Calculated properties

According to GGA-PBEsol, Na4MoWO8 (F-43m) (+1.2% uniaxial strain along [110]) has a theoretical direct gap Eg,dir of 4.567 eV.
At the r2SCAN meta-GGA level, Ni3Cu3Ge2 (R3m) (at 3 GPa) shows a N(E) within ~0.2 eV of EF of 0.442 states/eV per atom.
At the GGA-PBEsol level, L10 PdFe (spins alternating (110) planes) shows a V/N of 13.3 Å^3/atom.
According to HSE06 hybrid DFT, pyrochlore Hf2Y2O7 (#227) has a theoretical direct gap Eg,dir of 4.673 eV.
Experiment gives Mg0.5Zn0.5O (alloy, P63mc) a band gap of 4.5 eV (film). According to HSE06@PBE, ordered Mg0.5Zn0.5O (#115) (-2.4% biaxial strain in the (110) plane, other dimensions held) has a theoretical band-gap energy of 3.76 eV.
At the r2SCAN meta-GGA level, LaInN2 (P4/mmm) (at 3 GPa) shows a dilatation ΔV/V of -2.119 %.
At the PET-OMat-S+D3(BJ) (machine-learned potential) level, In4TeSe2S (P3m1) shows a formation energy from the elements of -0.44 eV per atom.
In the lab, ScLaO3 (Pnma) shows a volume of 13.31 Å³/atom (diffraction). According to GGA-PBE, ScLaO3 (#156) has a V/N of 14.2 Å^3/atom.
According to revPBE, CoAl2 (P-3m1) has a magnetic moment per atom of 0.20 μB per atom.
At the rev-vdW-DF2 level, Mo2W2Se3Te5 (#156) (+2.25% shear strain between [1-100] and [0001]) shows a mean nearest-neighbour (NN) spacing of 2.643 angstrom, a shortest Te nearest-neighbour distance of 2.719 angstrom and a d_max from Te to its first coordination shell of 2.733 angstrom.
At the GGA-PBE level, Al4Ni3 (#12) (-1.2% biaxial strain in the (100) plane) shows a N(E) within ~0.2 eV of EF of 0.481 states/eV per atom.
At the DFT-LDA level, Al2MgCGe (#156) (+1.2% uniaxial strain along [0001]) shows a N(E) within ~0.2 eV of EF of 0.196 states/eV per atom, an E_strained − E_unstrained of 0.915 meV/atom and a uniaxial stress (tension positive) of 1.082 GPa.
At the GGA-PBEsol level, TiSiC2 (#156) (+2% biaxial strain in the (0001) plane, other dimensions held) shows a min. optical phonon freq. at Γ (imag. as negative) of 107.7 1/cm, an average high-frequency dielectric constant of 12.80 and a long-wavelength refractive index n∞ averaged over polarisation directions of 3.578.
According to GGA-PBEsol, PbZnH4 (P4/mmm) (remark: doubtful: it relaxed to a cell whose proportions differ from the given one's by over 8%) has a min. optical phonon freq. at Γ (imag. as negative) of -505.4 1/cm.
At the PBE0@PBE level, SnSi5C6 (#6) (+1.5% biaxial strain in the (001) plane) shows a theoretical direct gap Eg,dir of 2.716 eV.
Experiment gives MgO2 (Pa-3) a formation enthalpy of -148.9 kcal/mol (298 K). At the MACE-MPA-0 (machine-learned potential) level, MgO2 (#141) shows a formation energy from the elements of -1.21 eV per atom.
According to PET-OMat-S (machine-learned potential), ZrSn2SiGe4 (#6) (remark: without LO-TO splitting) has a highest optical phonon frequency at Γ of 339 1/cm.
At the GGA-PBEsol level, SnMnRu2 (#225) (remark: not the ground state) shows a magnetic moment per atom of 0.77 μB per atom.
At the GGA-PBE level, Al2GaScO6 (#146) shows a C33 of 325.3 GPa, a C44 of 87.06 GPa, a Poisson's ratio (Hill) of 0.288, a polycrystalline P-wave velocity of 8.585 km/s, a transverse sound velocity vt of the polycrystalline aggregate of 4.682 km/s and an elastic-constant Debye temperature TD of 724.7 K.
In the lab, unstrained WSe2 (2H, P63/mmc) shows a band gap of 1.2 eV. At the PBE+D3(BJ) level, 2H-WSe2 (+1.6% biaxial strain in the (0001) plane, other dimensions held) shows a theoretical band-gap energy of 0.88 eV.
At the MACE-MPA-0 (machine-learned potential) level, CaIn2ZrO6 (R32) shows a V/N of 13.5 Å^3/atom.
At the PBE+D3 level, AlGa4PAs4 (#119) shows a V/N of 23.0 Å^3/atom.
According to r2SCAN meta-GGA, VWO4 (#65) (spins ferromagnetic) (remark: doubtful: it includes the strain energy of another functional's geometry) has a formation energy from the elements of -2.40 eV per atom.
According to PET-MAD-S 1.6 (machine-learned potential), ordered In0.8Ga0.2As (#160) (at 2 GPa) has a V/N of 26.4 Å^3/atom.